Computed values

| Formula | Symmetry | System | measured | Functional | Remark | Result |
|---|---|---|---|---|---|---|
| lithium thallium gallium selenide Li2TlGaSe4 | No. 39 | - | - | OFR2 | - | electron effective mass m* 0.22 m_0 |
| Sr-Ca-Co-In compound SrCaCo2In8 | No. 25 | - | - | optB88-vdW | - | near-Fermi-level density of states (DOS, window half-width ≈ 0.4 eV) 0.442 states/eV per atom |
| PbSn2ZnSe4 | P2/m | - | - | vdW-DF-C09 | doubtful: it includes the strain energy of another functional's geometry | E_form -0.48 eV per atom |
| Ta-Al compound Ta2Al | No. 139 | - | Ta2Al (P42/mnm): formation enthalpy -34.2 kJ/mol (298 K, Knudsen effusion mass spectrometry) | PBEsol | - | E_form -0.11 eV per atom |
| Co-Pd compound CoPd3 | No. 166 | - | CoPd3 (alloy, Fm-3m): saturation moment per atom 0.85 μB (magnetic induction) | r²SCAN | - | magnetic moment per atom 0.75 μ_B/atom |
| niobium nickel silicide NbNi2Si | No. 225 | - | - | PBEsol | - | lowest ω_opt(Γ) (< 0 if imaginary) 126.6 cm⁻¹; optical constant n at 193 nm 1.750 |
| ordered Hf0.75Ti0.25Fe2 | No. 160 | - | - | mTASK | doubtful | magnetic moment per atom 1.21 μ_B/atom |
| niobium cobalt nickel silicide Nb3Co2NiSi3 | No. 156 | - | - | LDA | - | near-Fermi-level density of states (DOS, window half-width ≈ 0.2 eV) 0.449 states/eV per atom |
| lead zirconium oxide Pb2Zr3O8 | No. 12 | cell parameters taken from Ca2Zr3O8 | - | r²SCAN | doubtful | hole effective mass mh* harmonically averaged over directions 0.849 m_0 |
| Cs3Rb2CuBiSb | No. 160 | - | - | PBEsol | - | cell volume per atom 41.4 Å³ per atom |
| V2Pt2Se7Te | No. 156 | AFM, alternating (10-10) planes | - | rVV10 | - | near-Fermi-level density of states (DOS, window half-width ≈ 0.4 eV) 0.585 states/eV per atom; maximum local spin moment 1.257 μ_B; ΔE with respect to the FM-initialized state 45.65 meV per V atom |
| uranium cobalt silicide UCo5Si3 | No. 123 | (001) biaxial strain, ε∥ = +2.25%, ε⊥ = 0 | - | HISS | doubtful: a control may not isolate what it is meant to, or may not be quite as described | magnetic moment per atom 1.01 μ_B/atom |
| Ba-Sr-Pb compound BaSrPb | No. 129 | cell parameters taken from BaCaPb | - | HSE06 | - | calculated lowest direct band-gap energy E_dir 0.259 eV; Voigt–Reuss–Hill shear modulus 15.29 GPa; VRH-averaged elastic modulus E 39.44 GPa; elastic tensor component C11 54.15 GPa; elastic tensor component C12 11.77 GPa; elastic tensor component C13 23.70 GPa |
| CuAlSSe | No. 7 | P1-type order, 50% pairs of dissimilar atoms | - | SevenNet-l3i5+D3(BJ) (machine-learned potential) | - | vt (polycrystal) 2.526 km s⁻¹; θD from elastic constants 313.5 K |
| Pt-Ru-Al compound PtRu5Al6 | No. 65 | - | - | MGGAC | - | near-Fermi-level density of states (DOS, window half-width ≈ 0.4 eV) 0.531 states/eV per atom |
| manganese nickel aluminum sulfide Mn2Ni3AlS8 | No. 166 | - | - | LDA | doubtful: it includes the strain energy of another functional's geometry | E_form -0.57 eV per atom |
| PtSSe | No. 156 | under biaxial strain of +1.5% in the (0001) plane | - | r2SCAN+rVV10 | - | a-axis length 3.694 Å; unit cell dimension c 20.26 Å; calculated density 8.492 g/cc; mean nearest-neighbour (NN) spacing 2.461 Å; d_min(Pt–first shell) 2.424 Å; distance from Pt to its farthest first-shell neighbor 2.509 Å |
| erbium iridium silicide ErIrSi3 | No. 107 | uniaxially strained by +1.6% along [001], zero transverse strain | - | PBEsol | - | magnetic moment per atom 0.50 μ_B/atom |
| In3AlP3Sb | No. 6 | - | - | PBEsol | - | calculated electronic band gap 0.00 eV |
| NbSnS2Se2 | No. 160 | pressure: 3 GPa | - | PBEsol+DMFT | - | maximum long-time d-shell magnetic moment in the paramagnetic phase 0.299 μ_B; largest instantaneous d-electron local moment 1.709 μ_B; quasiparticle mass renormalisation 1.167 |
| C6F8O4 | P-1 | at 3 GPa | - | rVV10 | without LO-TO splitting | highest-frequency Γ mode without LO–TO splitting 1749 cm⁻¹ |
| chlorine | No. 64 | - | - | rev-vdW-DF2 | - | hole effective mass mh* harmonically averaged over directions 3.667 m_0 |
| Fe-Ga-Al compound Fe5Ga2Al | No. 139 | non-spin-polarized | - | PBEsol+SOC | - | near-Fermi-level density of states (DOS, window half-width ≈ 0.2 eV) 1.596 states/eV per atom; E − EFM (reference started ferromagnetic) 121.3 meV per Fe atom |
| Ta-Mn-Al compound Ta2Mn3Al | No. 123 | (110) biaxial strain, ε∥ = -3.6%, ε⊥ = 0 | - | PBEsol | - | mean nearest-neighbour (NN) spacing 2.488 Å; d_min(Ta–first shell) 2.509 Å; distance from Ta to its farthest first-shell neighbor 2.980 Å |
| rock-salt indium phosphide | - | - | - | GAM | - | near-Fermi-level density of states (DOS, window half-width ≈ 0.2 eV) 0.584 states/eV per atom; Fermi-surface average of vF 6.023 10⁵ m/s |
| Mg-Ta-Co compound MgTaCo2 | No. 225 | - | - | PET-OMat-S (machine-learned potential) | - | E_form -0.13 eV per atom |
| LaY2RhPd2Sn3 | No. 38 | - | - | PBEsol | - | E_form -0.98 eV per atom |
| Ir6NiRu | Cmmm | +1.2% biaxial strain in the (001) plane | - | r²SCAN | - | a-axis length 5.453 Å; cell length b 7.707 Å; unit cell dimension c 5.343 Å; calculated density 19.42 g/cc; mean nearest-neighbour (NN) spacing 2.665 Å; d_min(Ru–first shell) 2.671 Å |
| barium aluminum zirconium oxide BaAl2ZrO6 | No. 148 | - | - | TASK | - | strong optical absorption onset E_onset at 10 μm⁻¹ 6.403 eV; R(589 nm) 6.732 %; optical constant n at 589 nm 1.701; extinction coefficient κ (λ = 589 nm) 0.000; optical constant n at 193 nm 2.249; extinction coefficient κ (λ = 193 nm) 0.161 |
| MgSc4Ir2 | R-3m | - | - | r²SCAN | - | elastic tensor component C33 136.4 GPa; elastic tensor component C44 35.24 GPa; νH 0.405; aggregate compressional wave velocity VP 4.386 km s⁻¹; vt (polycrystal) 1.752 km s⁻¹; θD from elastic constants 218.7 K |
| lanthanum cobalt germanide LaCoGe | No. 129 | AFM, alternating (110) planes | - | PBEsol | - | calculated density 7.560 g/cc; mean nearest-neighbour (NN) spacing 2.598 Å |
| chromium vanadium zirconium nitride CrVZrN3 | No. 156 | under biaxial strain of +1.5% in the (0001) plane | - | PBEsol | - | near-Fermi-level density of states (DOS, window half-width ≈ 0.2 eV) 0.489 states/eV per atom; electron spin polarization in an energy window around EF -4.50 %; maximum local spin moment 2.262 μ_B; MAE per atom (> 0 for easy axis) 0.006 meV/atom; uniaxial magnetocrystalline anisotropy constant Ku (positive for easy axis) 0.095 MJ/m³; orbital moment m_orb of the most strongly magnetic element -0.024 μ_B |